DFT results

GGA-PBEsol run on spinel manganese ferrite (remark: not the ground state; doubtful: it includes the strain energy of another functional's geometry) finished: formation energy from the elements = -1.17 eV/atom; vs experimental value: formation enthalpy = -292.8 kcal/mol (spinel, 298 K, galvanic cell EMF)
PET-OMAD-S (machine-learned potential) run on Janus SnSSe (space group P3m1, trigonal) (remark: doubtful: it includes the strain energy of another functional's geometry) finished: formation energy from the elements = -0.38 eV/atom
DFT-LDA run on Nb₂WMo₂ (space group R3̄m, rhombohedral) (remark: doubtful: it includes the strain energy of another functional's geometry) finished: formation energy from the elements = -0.09 eV/atom
PET-OMAD-S (machine-learned potential) run on In2GaAlSb3As (space group Cm) finished: formation energy from the elements = -0.12 eV/atom
SCAN run on Ag₄CaCdN₂I₂ (space group I4/mmm, tetragonal) (remark: doubtful: it includes the strain energy of another functional's geometry) finished: formation energy from the elements = -0.02 eV/atom
GGA-PBEsol run on ordered Zr₀.₅Ti₀.₅O₂ (space group P2₁, monoclinic) finished: formation energy from the elements = -3.31 eV/atom; vs experimental value: ZrTiO4 (Pbcn): formation enthalpy = -2024.1 kJ/mol (298 K)
DFT-LDA run on zinc-blende ZnS (space group F-43m) (remark: doubtful: it includes the strain energy of another functional's geometry) finished: formation energy from the elements = -0.94 eV/atom; vs experimental value: formation enthalpy = -205.98 kJ/mol (sphalerite, 298.15 K)
GGA-PBEsol run on AuTlSe2 (space group I-4m2) finished: formation energy from the elements = 0.02 eV/atom
r²SCAN run on tetragonal yttrium dicarbide finished: formation energy from the elements = -0.45 eV/atom; vs experimental value: formation enthalpy = -0.314 eV per atom (give or take 0.059, at 298 K, by Knudsen effusion mass spectrometry)
GGA-PBE run on rock-salt silicon carbide finished: formation energy from the elements = 0.47 eV/atom; vs experimental value: SiC (cubic, beta, F-43m): formation enthalpy = -65.3 kJ/mol (298.15 K)
GGA-PBE run on polar orthorhombic zirconia (remark: doubtful: it includes the strain energy of another functional's geometry) finished: formation energy from the elements = -3.38 eV/atom; vs experimental value: ZrO2 (phase not stated): formation enthalpy = -1097.5 kJ/mol (298 K)
PET-MAD-S 1.6 (machine-learned potential) run on Mg₃Ru₂ (space group P4₁32, cubic) finished: formation energy from the elements = -0.15 eV/atom
GGA-PBEsol run on Mg₂In₄SbAs (space group Cc, monoclinic) finished: formation energy from the elements = -0.10 eV/atom
PBE+D3(BJ) run on MoSeTe (space group Pmma) finished: formation energy from the elements = -0.46 eV/atom
PET-OMAD-S (machine-learned potential) run on ZrSnSe₄ (space group C2/m, monoclinic) (remark: doubtful: it includes the strain energy of another functional's geometry) finished: formation energy from the elements = -0.79 eV/atom
GGA-PBE run on W2MoSi6 (space group C222) (remark: doubtful: it includes the strain energy of another functional's geometry) finished: formation energy from the elements = -0.34 eV/atom
PET-MAD-S 1.6 (machine-learned potential) run on Ga₃BP₄ (space group P4̄3m, cubic) finished: formation energy from the elements = -0.38 eV/atom
PET-OMat-S (machine-learned potential) run on Cs₂Mg₂Br₃I₃ (space group P6̄m2, hexagonal) finished: formation energy from the elements = -1.59 eV/atom
optB86b-vdW run on NbWS4 (space group Cm) (remark: doubtful: it includes the strain energy of another functional's geometry) finished: formation energy from the elements = -1.11 eV/atom
PET-MAD-S 1.6+D3(BJ) (machine-learned potential) run on trigonal lithium hexafluorozirconate finished: formation energy from the elements = -3.73 eV/atom
PBEsol+D3 run on BiGaO₃ (space group R3c, rhombohedral) (remark: doubtful: it includes the strain energy of another functional's geometry) finished: formation energy from the elements = -1.66 eV/atom
DFT-LDA run on ordered Bi₄Te₂.₅Se₀.₅ (space group P2/m, monoclinic) (remark: doubtful: it includes the strain energy of another functional's geometry) finished: formation energy from the elements = -0.16 eV/atom
r²SCAN run on NiPt5GeSi5 (space group Pm) (remark: doubtful: it includes the strain energy of another functional's geometry) finished: formation energy from the elements = -0.51 eV/atom
GGA-PBE run on In₃Al₃P₄As₂ (space group Cm, monoclinic) (remark: doubtful: it includes the strain energy of another functional's geometry) finished: formation energy from the elements = -0.39 eV/atom
DFT-LDA run on Ta2Nb3Mo (space group P-3m1) (remark: doubtful: it includes the strain energy of another functional's geometry) finished: formation energy from the elements = -0.04 eV/atom
DFT-LDA run on orthorhombic germanium monosulfide (space group Pnma, orthorhombic) finished: formation energy from the elements = -0.38 eV/atom; vs experimental value: formation enthalpy = -69 kJ/mol (orthorhombic)
SevenNet-l3i5 (machine-learned potential) run on HfTiN (space group Pmn2₁, orthorhombic) finished: formation energy from the elements = -1.30 eV/atom
GGA-PBEsol run on Fe3Sn (space group Fm-3m) finished: formation energy from the elements = 0.04 eV/atom
PET-MAD-S 1.6 (machine-learned potential) run on BiSb (space group R3m) finished: formation energy from the elements = -0.02 eV/atom
DFT-LDA run on Hf₃TaSe₈ (space group C2/m, monoclinic) (remark: doubtful: it includes the strain energy of another functional's geometry) finished: formation energy from the elements = -1.21 eV/atom
rSCAN run on ordered Sn₀.₅Ge₀.₅Se (space group Pmc2₁, orthorhombic) (remark: doubtful: it includes the strain energy of another functional's geometry) finished: formation energy from the elements = -0.30 eV/atom
GGA-PBEsol run on GaInAsSb (space group P3m1, trigonal) finished: formation energy from the elements = -0.16 eV/atom